First-principles data

Compound & Space group & System & expt. & Functional & Remark & Result \\
\hline
V3Cr5(110) slab & P4/mmm, tetragonal & 6.1 Å film & - & HISS & - & electron work function 4.90 eV \\
Ba4AgZn3 & Pmm2, orthorhombic & - & - & HISS & - & D(E) averaged from about 0.4 eV below to about 0.4 eV above EF 0.798 states/eV per atom \\
Mg4Rh7As6 & Im-3m, cubic & Mn substitutional on Mg (Mn_Mg), 1 in 8 & - & HSE06 & - & D(E) averaged from about 0.4 eV below to about 0.4 eV above EF 0.258 states/eV per atom; spin polarization near EF -0.68 %; cell spin magnetic moment 4.468 Bohr magnetons; maximum site-projected spin moment 4.548 Bohr magnetons \\
BaMg2 & P63/mmc & (10-10) surface, 11.3 Å film & - & LDA & doubtful: it includes the strain energy of another functional's geometry & surface formation energy 0.72 J/m2 \\
Cr2TiW2N5 & P3m1, trigonal & B substitutional on N (B_N) (site 1 of 5), 1 in 20 & - & PBEsol & doubtful & a-axis lattice constant 2.802 Å; c lattice constant 13.51 Å; average nearest-neighbor distance at the 6-coordinate dopant site 2.142 Å; atomic volume change ΔΩ/Ω0 0.621 % \\
SnGe4S2Te3 & R3m & - & - & HSE06 & doubtful: it includes the strain energy of another functional's geometry & formation energy per atom -0.10 eV atom⁻¹ \\
Sn3Ge3S2Te4 & Cm, monoclinic & - & - & SevenNet-0 (machine-learned potential) & - & compression modulus 22 GPa \\
Ca2Mg3Y(110) slab & P4/mmm, tetragonal & 10.8 Å film & - & LDA & - & electron work function 3.39 eV \\
RuWO5 & Pmma, orthorhombic & N substitutional on O (N_O) (next to 2 Ru), 1 in 20 & - & r2SCAN & doubtful: the average over energy may be far from the value at the Fermi level itself, and can even change the other way & D(E) averaged from about 0.4 eV below to about 0.4 eV above EF 0.192 states/eV per atom \\
In5AsSb4 & I-4 & (100) surface, 15.2 Å film & - & MACE-MPA-0+D3(BJ) (machine-learned potential) & - & surface formation energy 0.67 J/m2 \\
alpha-stannous sulfide & - & Nb substitutional on Sn (Nb_Sn), 1 in 16 & - & HSE06 & - & a-axis lattice constant 11.54 Å; cell length b 3.972 Å; c lattice constant 4.367 Å; average nearest-neighbor distance at the 3-coordinate dopant site 2.556 Å; atomic volume change ΔΩ/Ω0 -1.321 % \\
Ag2ClF2(001) slab & Fddd, orthorhombic & 7.1 Å film & - & optB88-vdW & - & electron work function 6.90 eV \\
Y4RuCu2Zn & R-3m, rhombohedral & - & - & MACE-MPA-0 (machine-learned potential) & - & frequency of the lowest Γ-point optical mode (negative values denote imaginary frequencies) 69.33 cm-1 \\
WSnS3Se(110) slab & Imm2, orthorhombic & 10.2 Å film & - & r²SCAN+SOC & - & surface formation energy 0.26 J/m2 \\
iron tetraboride & P63/mmc, hexagonal & - & - & LDA & - & magnetic moment per atom 0.13 μ_B/atom \\
LaZn4 & Cmcm, orthorhombic & - & volume = 20.01 Å³/atom (296 K, diffraction) & r2SCAN & - & mean atomic volume 19.3 Å³/atom \\